First-principles data

crystal, symmetry, method, remark, result, experiment
ordered Zn0.5Cd0.5SnO3, "R3, #146", DFT (PBE), doubtful, mean high-frequency relative permittivity 5.019; polarization-averaged long-wavelength refractive index 2.240, -
sulvanite-type copper tantalum selenide, -, DFT (r2SCAN), -, mean high-frequency relative permittivity 6.582; polarization-averaged long-wavelength refractive index 2.566; birefringence (ne − no) 0.000, -
BiAsF10, "P4/m, #83", r²SCAN+D3(BJ), -, mean high-frequency relative permittivity 2.215; polarization-averaged long-wavelength refractive index 1.488; birefringence (ne − no) 0.067, -
ZnCaSrN2, "Cmcm, #63", DFT (PBEsol), doubtful, mean high-frequency relative permittivity 6.503; polarization-averaged long-wavelength refractive index 2.550, -
Al3InB2N6, P1, DFT (PBEsol), -, mean high-frequency relative permittivity 5.349; polarization-averaged long-wavelength refractive index 2.313, -
B4PN3, "P-43m, #215", DFT (PBEsol), -, mean high-frequency relative permittivity 6.175, -
Re2AgNaO8, "I-4, #82", DFT (PBEsol), -, mean high-frequency relative permittivity 4.163; polarization-averaged long-wavelength refractive index 2.040; birefringence (ne − no) 0.040, -
potassium bismuthate, "R-3, #148", DFT (PBE), -, mean high-frequency relative permittivity 4.173; polarization-averaged long-wavelength refractive index 2.043, -
Mg5ZnS6, P31m, DFT (PBEsol), -, mean high-frequency relative permittivity 4.380; polarization-averaged long-wavelength refractive index 2.093; birefringence (ne − no) 0.025, -
MoZrNa2O6, "R3, #146", DFT (PBE), -, mean high-frequency relative permittivity 5.590; polarization-averaged long-wavelength refractive index 2.364; birefringence (ne − no) -0.038, -
zinc-blende MgSe, F-43m, DFT (PBEsol), -, mean high-frequency relative permittivity 4.731; polarization-averaged long-wavelength refractive index 2.175; birefringence (ne − no) 0.000, "MgSe (phase not stated): refractive index = 2.44 (at 589 nm); MgSe (rock-salt, Fm-3m): electronic permittivity = 5.95"
Na2LiCu3Cl6, P31m, DFT (PBE), doubtful, mean high-frequency relative permittivity 3.352, -
scheelite-type potassium tetraoxotechnetate(VII), "I41/a, #88", DFT (PBEsol), -, mean high-frequency relative permittivity 2.820; polarization-averaged long-wavelength refractive index 1.679; birefringence (ne − no) 0.047, -
lithium iodate, "P63, #173", DFT (PBE), -, mean high-frequency relative permittivity 3.639; polarization-averaged long-wavelength refractive index 1.908; birefringence (ne − no) -0.141, "electronic permittivity = 3.06 (along c, measured optical dielectric tensor), refractive index = 1.883 (hexagonal, at 633 nm), size of the birefringence = 0.15 (α, single crystal, approximate, no - ne)"
MgZn3O4, Amm2, DFT (PBEsol), doubtful, mean high-frequency relative permittivity 4.578; polarization-averaged long-wavelength refractive index 2.139, -
LiNa5C6, "Imm2, #44", DFT (PBEsol), -, mean high-frequency relative permittivity 2.744; polarization-averaged long-wavelength refractive index 1.657, -
TaCu3Se3S, "R3m, #160", DFT (r2SCAN), -, mean high-frequency relative permittivity 6.408; polarization-averaged long-wavelength refractive index 2.531, -
YSiGeTaO8, "I-4, #82", DFT (PBEsol), -, mean high-frequency relative permittivity 4.763; polarization-averaged long-wavelength refractive index 2.182; birefringence (ne − no) -0.089, -
Sr2ZrTiO6, I4/m, DFT (PBE), -, mean high-frequency relative permittivity 5.339; polarization-averaged long-wavelength refractive index 2.311; birefringence (ne − no) 0.017, -
ordered Hf0.25Zr0.25Ti0.5O2, "Pm, #6", DFT (PBEsol), -, mean high-frequency relative permittivity 6.012; polarization-averaged long-wavelength refractive index 2.452, -
ordered PbZr0.5Ti0.5O3, "Pmm2, #25", DFT (PBE), -, mean high-frequency relative permittivity 6.146; polarization-averaged long-wavelength refractive index 2.479, "PbZr0.5Ti0.5O3 (alloy, P4mm): refractive index = 2.54 (film, ellipsometry at 633 nm); PbZr0.5Ti0.5O3 (perovskite, P4mm): electronic permittivity = 5.64 (film, spectroscopic ellipsometry)"
AlB3P4, "P-43m, #215", DFT (LDA), doubtful, mean high-frequency relative permittivity 9.991; polarization-averaged long-wavelength refractive index 3.161, -
Ga4Al2P3N3, C222, DFT (r2SCAN), -, mean high-frequency relative permittivity 7.819; polarization-averaged long-wavelength refractive index 2.796, -
Al2InP2As, "Imm2, #44", DFT (PBEsol), doubtful, mean high-frequency relative permittivity 9.687; polarization-averaged long-wavelength refractive index 3.112, -